Computed values

| Formula | Space group | System | Theory | Remark | Result | measured |
|---|---|---|---|---|---|---|
| Ta2VC3 | I4/mmm | +0.75% biaxial strain in the (001) plane | r2SCAN meta-GGA | - | lattice parameter a 3.122 Å; lattice parameter c 13.18 Å; ρ 11.60 g/cc; average nearest-neighbor distance ⟨d$_{NN}$⟩ 2.141 Å; minimum first-shell distance around C 2.110 Å; distance from C to its farthest first-shell neighbor 2.309 Å | - |
| FeGe$_{2}$ | Fmmm | - | DFT (PBEsol) | - | lattice parameter a 4.883 Å; b 8.232 Å; lattice parameter c 8.247 Å; ρ 8.059 g/cc; average nearest-neighbor distance ⟨d$_{NN}$⟩ 2.491 Å; minimum first-shell distance around Ge 2.515 Å | FeGe2 (tetragonal, I4/mcm): density 7.7 g/cm³ |
| GaNbS$_{4}$ | P2/m | - | PBE+D3(BJ) | - | lattice parameter a 5.515 Å; b 3.422 Å; lattice parameter c 6.180 Å; ρ 4.146 g/cc; average nearest-neighbor distance ⟨d$_{NN}$⟩ 2.413 Å; β (conventional cell) 92.60 deg | - |
| WS3 | P6/mmm | - | DFT (PBE) | - | lattice parameter a 9.109 Å; lattice parameter c 4.681 Å; ρ 4.148 g/cc; average nearest-neighbor distance ⟨d$_{NN}$⟩ 2.346 Å; shortest W–X distance (X any atom) 2.340 Å | - |
| GeSiO$_{4}$ | Pmn2$_{1}$ | - | DFT (PBE) | - | lattice parameter a 2.800 Å; b 8.749 Å; lattice parameter c 4.349 Å; ρ 5.134 g/cc; average nearest-neighbor distance ⟨d$_{NN}$⟩ 1.828 Å | - |
| CuPt-ordered InGaSb$_{2}$ | R3m | (0001) plane strained biaxially by -2.4% | DFT (PBE) | - | lattice parameter a 4.437 Å; lattice parameter c 22.58 Å; ρ 5.538 g/cc; average nearest-neighbor distance ⟨d$_{NN}$⟩ 2.717 Å; minimum first-shell distance around Sb 2.685 Å; distance from Sb to its farthest first-shell neighbor 2.860 Å | - |
| Rb2FBr | P4/mbm | at 8 GPa | DFT (PBE) | - | lattice parameter a 7.236 Å; lattice parameter c 3.672 Å; ρ 4.661 g/cc; average nearest-neighbor distance ⟨d$_{NN}$⟩ 2.792 Å; minimum first-shell distance around F 2.651 Å; distance from F to its farthest first-shell neighbor 2.651 Å | - |
| HfSiC2 | P63mc | - | DFT (PBEsol) | - | lattice parameter a 3.344 Å; lattice parameter c 10.72 Å; ρ 7.378 g/cc; average nearest-neighbor distance ⟨d$_{NN}$⟩ 1.945 Å; minimum first-shell distance around Si 1.853 Å; distance from Si to its farthest first-shell neighbor 2.000 Å | - |
| B2 HfCo | Pm-3m | - | DFT (PBEsol) | not the ground state | lattice parameter a 3.105 Å; ρ 13.17 g/cc; average nearest-neighbor distance ⟨d$_{NN}$⟩ 2.689 Å | a = 3.165 Å (primitive cubic, powder, mechanically alloyed) |
| LuGaO$_{3}$ | P3m1 | (0001) plane strained biaxially by -1.2% | DFT (PBEsol) | doubtful | lattice parameter a 3.264 Å; lattice parameter c 6.457 Å; average nearest-neighbor distance ⟨d$_{NN}$⟩ 1.958 Å | - |
| NiFe | R-3m | (0001) plane strained biaxially by +1% | DFT (PBEsol) | - | lattice parameter a 2.502 Å; lattice parameter c 12.18 Å; ρ 8.641 g/cc; average nearest-neighbor distance ⟨d$_{NN}$⟩ 2.491 Å; minimum first-shell distance around Ni 2.491 Å; distance from Ni to its farthest first-shell neighbor 2.502 Å | unstrained NiFe (tetrataenite, P4/mmm): density 8.275 g/cm³ (calculated from cell) |
| NbTa$_{2}$O$_{6}$ | P-3m1 | (0001) plane strained biaxially by -2.4% | DFT (PBE) | - | lattice parameter a 3.540 Å; lattice parameter c 8.564 Å; ρ 9.843 g/cc; average nearest-neighbor distance ⟨d$_{NN}$⟩ 2.111 Å; minimum first-shell distance around Ta 2.055 Å; distance from Ta to its farthest first-shell neighbor 2.193 Å | - |
| γ-TaNO | - | ε_[010] = +0.75%, uniaxial | DFT (PBEsol) | - | lattice parameter a 13.01 Å; b 3.895 Å; lattice parameter c 6.690 Å; ρ 8.671 g/cc; average nearest-neighbor distance ⟨d$_{NN}$⟩ 1.950 Å; minimum first-shell distance around N 1.917 Å | TaNO (C2/m): a = 12.931, b = 3.874, c = 6.698 Å (powder X-ray diffraction, on the paper's own axes) |
| Sc$_{2}$In$_{3}$AlN$_{6}$ | Pm | ε_[100] = -1%, uniaxial | r2SCAN meta-GGA | - | lattice parameter a 5.464 Å; b 3.219 Å; lattice parameter c 7.860 Å; ρ 6.551 g/cc; average nearest-neighbor distance ⟨d$_{NN}$⟩ 2.205 Å; minimum first-shell distance around N 2.131 Å | - |
| TaMoSTe$_{3}$ | P3m1 | ε_[1-100] = -3.6%, uniaxial | rev-vdW-DF2 | - | lattice parameter a 3.425 Å; lattice parameter c 13.68 Å; ρ 8.077 g/cc; average nearest-neighbor distance ⟨d$_{NN}$⟩ 2.632 Å; minimum first-shell distance around S 2.445 Å; distance from S to its farthest first-shell neighbor 2.487 Å | - |
| Cu2TlTe2 | I4/mmm | +1% biaxial strain in the (001) plane | DFT (PBE) | - | lattice parameter a 4.072 Å; lattice parameter c 15.54 Å; ρ 7.562 g/cc; average nearest-neighbor distance ⟨d$_{NN}$⟩ 2.839 Å; minimum first-shell distance around Te 2.643 Å; distance from Te to its farthest first-shell neighbor 2.643 Å | unstrained Cu2TlTe2 (I4/mmm): c = 15.21 Å (single crystal, single-crystal X-ray diffraction) |
| PdTaNbS$_{6}$ | - | nanosheet | DFT (PBEsol) | - | lattice parameter a 3.229 Å; b 17.99 Å; average nearest-neighbor distance ⟨d$_{NN}$⟩ 2.393 Å; height difference Δz between the highest and lowest atoms 3.661 Å; minimum first-shell distance around Pd 2.326 Å; distance from Pd to its farthest first-shell neighbor 2.335 Å | - |
| LaYO$_{3}$ | Cm | - | DFT-LDA | - | lattice parameter a 14.38 Å; b 3.542 Å; lattice parameter c 8.800 Å; ρ 6.250 g/cc; average nearest-neighbor distance ⟨d$_{NN}$⟩ 2.256 Å; β (conventional cell) 101.2 deg | - |
| Sc$_{2}$AlN$_{3}$ | P-3m1 | - | DFT (PBE) | - | lattice parameter a 3.103 Å; lattice parameter c 7.545 Å; ρ 4.194 g/cc; average nearest-neighbor distance ⟨d$_{NN}$⟩ 2.173 Å | - |
| SrCuHfO$_{4}$ | I4mm | external pressure of 2.5 GPa | DFT (PBEsol) | - | lattice parameter a 3.742 Å; lattice parameter c 11.95 Å; ρ 7.815 g/cc; average nearest-neighbor distance ⟨d$_{NN}$⟩ 2.039 Å; minimum first-shell distance around O 1.871 Å; distance from O to its farthest first-shell neighbor 2.082 Å | - |
| InAlS$_{3}$ | R3c | (0001) plane strained biaxially by -1% | DFT (PBEsol) | - | lattice parameter a 6.239 Å; lattice parameter c 16.93 Å; ρ 4.154 g/cc; average nearest-neighbor distance ⟨d$_{NN}$⟩ 2.409 Å; minimum first-shell distance around S 2.383 Å; distance from S to its farthest first-shell neighbor 2.676 Å | - |
| Cd$_{3}$ZnS$_{2}$Se$_{2}$ | Pm | ε_[010] = -0.75%, uniaxial | DFT (PBE) | - | lattice parameter a 6.916 Å; b 4.152 Å; lattice parameter c 7.304 Å; ρ 4.946 g/cc; average nearest-neighbor distance ⟨d$_{NN}$⟩ 2.513 Å; minimum first-shell distance around Se 2.497 Å | - |
| TiSiC2 | P63mc | - | DFT (PBE) | - | lattice parameter a 3.192 Å; lattice parameter c 10.72 Å; ρ 3.510 g/cc; average nearest-neighbor distance ⟨d$_{NN}$⟩ 1.940 Å; minimum first-shell distance around Ti 2.005 Å; distance from Ti to its farthest first-shell neighbor 2.084 Å | - |
| Pb$_{2}$SnTi$_{3}$O$_{9}$ | P4/mmm | external pressure of 8 GPa | DFT (PBE) | - | lattice parameter a 3.906 Å; lattice parameter c 11.72 Å; ρ 7.622 g/cc; average nearest-neighbor distance ⟨d$_{NN}$⟩ 2.112 Å; minimum first-shell distance around Sn 2.745 Å; distance from Sn to its farthest first-shell neighbor 2.762 Å | - |
| InAlN$_{2}$ | I-42d | - | DFT (PBEsol) | - | lattice parameter a 4.700 Å; lattice parameter c 9.206 Å; ρ 5.547 g/cc; average nearest-neighbor distance ⟨d$_{NN}$⟩ 1.965 Å | - |
| WReSe$_{4}$ | Cm | - | PBE+D3(BJ) | - | lattice parameter a 13.01 Å; b 3.234 Å; lattice parameter c 5.686 Å; ρ 9.638 g/cc; average nearest-neighbor distance ⟨d$_{NN}$⟩ 2.514 Å; β (conventional cell) 98.86 deg | - |
| ZnSiN2 | P3m1 | -0.8% uniaxial strain along [1-100] | DFT (PBEsol) | - | lattice parameter a 3.028 Å; lattice parameter c 5.216 Å; ρ 4.845 g/cc; average nearest-neighbor distance ⟨d$_{NN}$⟩ 1.777 Å; minimum first-shell distance around Zn 1.936 Å; distance from Zn to its farthest first-shell neighbor 2.081 Å | - |
| Ta$_{2}$W$_{2}$C$_{3}$N | Fmm2 | (001) plane strained biaxially by -1.5% | DFT (PBE) | - | lattice parameter a 5.649 Å; b 5.837 Å; lattice parameter c 10.37 Å; ρ 15.15 g/cc; average nearest-neighbor distance ⟨d$_{NN}$⟩ 2.195 Å; minimum first-shell distance around N 2.210 Å | - |
| Li$_{4}$AgInSn$_{2}$ | R-3m | - | DFT (PBE) | - | lattice parameter a 4.721 Å; lattice parameter c 23.16 Å; ρ 5.436 g/cc; average nearest-neighbor distance ⟨d$_{NN}$⟩ 2.831 Å; minimum first-shell distance around Ag 2.834 Å; distance from Ag to its farthest first-shell neighbor 2.880 Å | - |
| Rb3Fe2CoF9 | P4/mmm | - | PBE+U | - | lattice parameter a 4.242 Å; lattice parameter c 12.56 Å | - |
| Nb2CN | C2/m | +4.5% uniaxial strain along [100] | r2SCAN meta-GGA | - | lattice parameter a 14.33 Å; b 3.121 Å; lattice parameter c 6.283 Å; ρ 7.749 g/cc; average nearest-neighbor distance ⟨d$_{NN}$⟩ 2.179 Å; minimum first-shell distance around N 2.154 Å | - |
| AuGaTe2 | P3m1 | - | DFT (PBE) | - | lattice parameter a 4.528 Å; lattice parameter c 7.250 Å; ρ 6.733 g/cc; average nearest-neighbor distance ⟨d$_{NN}$⟩ 2.708 Å | - |